Computed values

HISS gives monoclinic Pt3Ni2 (C2/m) (with the lattice vectors of Rh3Ni2) a calculated band gap of 0.00 eV.

r2SCAN meta-GGA gives orthorhombic MgTiAg4 (Cmmm) a density of states within about 0.4 eV of the Fermi level of 0.452 states/eV per atom.

DFT-LDA gives tetragonal TiCrN2 (P4/mmm) a density of states within about 0.4 eV of the Fermi level of 0.629 states/eV per atom, a spin polarisation near the Fermi level of 32.52 %, a highest zone-centre vibration of the computed cell of 587.4 cm⁻¹ and a largest spin moment on one atom of 2.040 μB.

r²SCAN+D3(BJ) gives tetragonal Li2HgPbO4 (I-42m) a calculated band gap of 0.78 eV.

MACE-MPA-0 (machine-learned potential) predicts that InSb (I4/m) (on the lattice of InBi) (remark: without LO-TO splitting) has a top optical phonon of 100 cm-1. When unstrained InSb (zincblende, F-43m) is measured, the highest zone-centre phonon is 179.6 cm⁻¹ (300 K, polarized micro-Raman).

r2SCAN meta-GGA gives trigonal GeSi5 (P3m1) (biaxially strained by -0.75% in the (0001) plane) an energy relative to the unstrained cell of 1.681 meV/atom and a mean in-plane stress, positive in tension of -1.737 GPa.

r2SCAN meta-GGA predicts that Cr3Si-type Nb3Sb has a volume of 18.4 Å³/atom. Experimentally, it has a volume of 18.24 Å³/atom (diffraction).

r2SCAN meta-GGA gives PdCuZn4 (C2/m) an electron-phonon coupling constant λ of 0.374 and an electrons' mean free path at 300 K of 13.35 nm.

r2SCAN meta-GGA gives hexagonal manganese disilicide (P6_422) (remark: without LO-TO splitting) a top optical phonon of 477 cm-1.

HSE06+BSE gives hexagonal lithium iodate a binding energy of the lowest direct exciton of 1.117 eV, an energy of the lowest bright exciton of 4.220 eV and a refractive index at 589 nm with excitons of 2.079. Measurements on it find a refractive index of 1.883 (hexagonal, at 633 nm).

GGA-PBEsol gives tetragonal LuAg2 (I4/mmm) an energy of formation of -0.34 eV/atom.

HSE06 hybrid DFT predicts that hexagonal KLaO2 (P6_3/mmc) (remark: doubtful) has a hole mass (harmonic mean over directions) of 1.764 m_e.

HSE06 hybrid DFT predicts that BaMg2Ag2 (I4/mmm) (remark: without LO-TO splitting) has a top optical phonon of 205 cm-1.

GGA-PBEsol predicts that orthorhombic Na3VS2Se2 (Cmm2) has a volume of 41.1 Å³/atom.

GGA-PBEsol gives orthorhombic InGa5NPBi4 (Pmm2) a density of states within about 0.4 eV of the Fermi level of 0.153 states/eV per atom, a shear modulus (Hill average) of 24.32 GPa, a Young's modulus (Hill average) of 63.35 GPa, a Poisson's ratio (Hill average) of 0.303, a longitudinal speed of sound in a polycrystal of 3.470 km/s and a transverse speed of sound in a polycrystal of 1.846 km/s.

AM05 predicts that monoclinic ScIn2AlN4 (P2/m) has a calculated smallest direct gap of 1.438 eV.